Calculated properties

ωB97X predicts that HgS [Pmn21] has a theoretical max. energy gap near E_F of 5.600 eV and a theoretical HOMO-LUMO energy gap ΔE_HL of 5.600 eV. In experiments on HgS (cinnabar (alpha), P3121), the band gap is 2.1 eV (direct). HSE06 predicts that the C_N defect in perovskite LaNO₂Zr (1 of 8 replaced) (remark: doubtful: the run may have ended in a false, metastable or unconverged electronic or spin state) has a theoretical max. energy gap near E_F of 1.617 eV, a theoretical HOMO-LUMO energy gap ΔE_HL of 0.000 eV, a net spin magnetization integrated over the cell of 0.000 μ_B and a largest single-site spin moment (m_max) of 0.000 μ_B. Measurements on undoped LaNO2Zr (Pnma) find a band gap of 2.8 eV. revPBE0 gives the neutral Zn_Sr defect (3-fold site) in monoclinic AsBiSr₂Zn [P2₁/m, monoclinic] (30-atom supercell) a theoretical max. energy gap near E_F of 1.275 eV and a theoretical HOMO-LUMO energy gap ΔE_HL of 1.275 eV. LDA gives orthorhombic HfO₄Sn [Cmmm, orthorhombic] a theoretical max. energy gap near E_F of 2.264 eV and a theoretical HOMO-LUMO energy gap ΔE_HL of 2.264 eV. r²SCAN+D3(BJ) gives a neutral Pt-on-S antisite (site 1 of 2) in SnPt3S4Se4 [P-3m1] (36-atom cell) a theoretical max. energy gap near E_F of 0.621 eV and a theoretical HOMO-LUMO energy gap ΔE_HL of 0.621 eV. HSE06 gives the neutral V_F defect (site 2 of 6) in triclinic CsF₆GaSn [P1, triclinic] (27-atom supercell) a theoretical max. energy gap near E_F of 2.163 eV, a theoretical HOMO-LUMO energy gap ΔE_HL of 2.069 eV and a net spin magnetization integrated over the cell of 1 μ_B. rVV10 predicts that Bi substituting for Te (site 2 of 2) in Ge8SSe5Te2 [Pm] (1 in 4) has a theoretical max. energy gap near E_F of 0.494 eV and a theoretical HOMO-LUMO energy gap ΔE_HL of 0.000 eV. PBEsol gives the Bi_Ta defect in monoclinic GdTaO₄ (gadolinium tantalate) [P2/c, monoclinic] (1 of 4 replaced) a theoretical max. energy gap near E_F of 2.029 eV and a theoretical HOMO-LUMO energy gap ΔE_HL of 2.029 eV. r²SCAN+D3(BJ) gives the S_I defect (next to 3 Mg) in triclinic I₆Mg₂V [P1̄, triclinic] (1 of 24 replaced) a theoretical max. energy gap near E_F of 1.972 eV and a theoretical HOMO-LUMO energy gap ΔE_HL of 0.000 eV. PBEsol gives the Sn_Cu defect in cuprite (cuprous oxide) (1 of 16 replaced) a theoretical max. energy gap near E_F of 0.438 eV and a theoretical HOMO-LUMO energy gap ΔE_HL of 0.000 eV. Experimentally, undoped Cu2O (cuprite, Pn-3m) has a band gap of 2.17 eV. HSE06 gives the S_O defect (site 2 of 3) in orthorhombic Na₂O₆Si₂Zn [Fdd2, orthorhombic] (1 of 24 replaced) a theoretical max. energy gap near E_F of 5.018 eV and a theoretical HOMO-LUMO energy gap ΔE_HL of 5.018 eV. RS-DDH gives trigonal Cd₃Mg₃S₂Se₄ [P3m1, trigonal] a theoretical max. energy gap near E_F of 2.425 eV and a theoretical HOMO-LUMO energy gap ΔE_HL of 2.425 eV. HSE06 predicts that the In_Hg defect in a sheet of BrF₆HgP (25% In-doped) (remark: doubtful) has a theoretical max. energy gap near E_F of 2.881 eV. RS-DDH gives the Fe_Ag defect in rhombohedral AgCNO [R3̄, rhombohedral] (1 of 6 replaced) a theoretical max. energy gap near E_F of 3.449 eV, a theoretical HOMO-LUMO energy gap ΔE_HL of 3.449 eV, a net spin magnetization integrated over the cell of 3 μ_B and a largest single-site spin moment (m_max) of 2.921 μ_B. HSE06 predicts that W2Se3Te [P-6m2] has a theoretical max. energy gap near E_F of 1.293 eV and a theoretical HOMO-LUMO energy gap ΔE_HL of 1.293 eV. PBEsol gives the neutral S_Cu defect in trigonal Cu₃FrS₂ [P3̄m1, trigonal] (36-atom supercell) a theoretical max. energy gap near E_F of 1.356 eV and a theoretical HOMO-LUMO energy gap ΔE_HL of 0.000 eV. HSE06+D3(BJ) gives triclinic Bi₃S₄Sb₃Te₅ [P1, triclinic] a theoretical max. energy gap near E_F of 0.830 eV and a theoretical HOMO-LUMO energy gap ΔE_HL of 0.830 eV. HSE06 predicts that the Mo_Ta defect in cubic Ba₂LuTaO₆ (barium lutetium tantalate) [Fm3̄m, cubic] (1 of 4 replaced) (remark: doubtful: differences from other cells or methods may come from unequal k-meshes, smearings or other settings) has a theoretical max. energy gap near E_F of 2.083 eV and a theoretical HOMO-LUMO energy gap ΔE_HL of 1.434 eV. PBE0 gives orthorhombic PRbS₃ [Immm, orthorhombic] a theoretical max. energy gap near E_F of 3.616 eV and a theoretical HOMO-LUMO energy gap ΔE_HL of 3.616 eV. HSE06 predicts that the Lu_Ti defect in half-Heusler GePtTi (1 of 8 replaced) has a theoretical max. energy gap near E_F of 1.349 eV and a theoretical HOMO-LUMO energy gap ΔE_HL of 0.000 eV. HSE06+D3(BJ) predicts that 1T-titanium disulfide has a theoretical max. energy gap near E_F of 0.429 eV and a theoretical HOMO-LUMO energy gap ΔE_HL of 0.429 eV. In the lab, it shows a band gap of 0.3 eV (CdI2 type, single crystal). LC-ωPBE predicts that Sn substituting for Y in delafossite YCuO2 [R-3m] (1 in 7) (remark: doubtful) has a theoretical max. energy gap near E_F of 5.827 eV. Measurements on undoped YCuO2 (phase not stated) find an optical gap of 3.5 eV. HSE06 gives the neutral V_Mo defect in a sheet of MoS₄W (24-atom supercell) a theoretical max. energy gap near E_F of 0.735 eV and a theoretical HOMO-LUMO energy gap ΔE_HL of 0.667 eV. vdW-DF2 gives the Bi_Pt defect (site 4 of 4) in a sheet of Pt₄S₃Se₅ (25% Bi-doped) (remark: doubtful) a theoretical max. energy gap near E_F of 0.489 eV. TASK predicts that rh-indium oxide has a theoretical max. energy gap near E_F of 2.765 eV and a theoretical HOMO-LUMO energy gap ΔE_HL of 2.765 eV. Experimentally, In2O3 (R-3c) has a band gap of 3.0 eV (corundum type, approximate). HSE06 gives the neutral Ag_As defect in tetragonal AgAsCaO₄ [I4̄, tetragonal] (28-atom supercell) a theoretical max. energy gap near E_F of 1.980 eV and a theoretical HOMO-LUMO energy gap ΔE_HL of 0.871 eV. HSE06 predicts that the neutral V_Al defect in orthorhombic AlCu₂InO₄ [Pmma, orthorhombic] (32-atom supercell) has a theoretical max. energy gap near E_F of 0.491 eV, a theoretical HOMO-LUMO energy gap ΔE_HL of 0.000 eV, a net spin magnetization integrated over the cell of 3 μ_B and a largest single-site spin moment (m_max) of 0.305 μ_B. AM05 predicts that tetragonal Cu₂O₈Sr₅ [I4/mmm, tetragonal] has a theoretical max. energy gap near E_F of 0.429 eV and a theoretical HOMO-LUMO energy gap ΔE_HL of 0.429 eV. HSE06 predicts that the Hg_In defect (site 1 of 2) in monoclinic In₂N₆Sc₃Y [C2, monoclinic] (16.7% Hg-doped) (remark: doubtful: differences from other cells or methods may come from unequal k-meshes, smearings or other settings) has a theoretical max. energy gap near E_F of 1.530 eV, a theoretical HOMO-LUMO energy gap ΔE_HL of 0.000 eV, a net spin magnetization integrated over the cell of 1 μ_B and a largest single-site spin moment (m_max) of 0.123 μ_B. DD-r²SCANH predicts that the neutral V_F defect in hexagonal LaSF (lanthanum fluorosulfide) [P6₃/mmc, hexagonal] (24-atom supercell) (remark: doubtful: the moment doesn't fit the electron count, so bands are partly filled on this k-mesh) has a theoretical max. energy gap near E_F of 2.388 eV, a theoretical HOMO-LUMO energy gap ΔE_HL of 0.000 eV, a net spin magnetization integrated over the cell of 0.750 μ_B and a largest single-site spin moment (m_max) of 0.092 μ_B. Experiment gives undoped LaSF (tetragonal, PbFCl type, P4/nmm) an optical gap of 3.0 eV (diffuse reflectance). DD-RSH-CAM predicts that the Al_Ga defect in cubic F₆GaIn₂Na [Fm3̄m, cubic] (1 of 4 replaced) has a theoretical max. energy gap near E_F of 5.248 eV and a theoretical HOMO-LUMO energy gap ΔE_HL of 5.248 eV. r2SCAN predicts that the Sr_K defect in orthorhombic I₃K₂Rb [Immm, orthorhombic] (1 of 10 replaced) has a theoretical max. energy gap near E_F of 4.422 eV and a theoretical HOMO-LUMO energy gap ΔE_HL of 0.000 eV.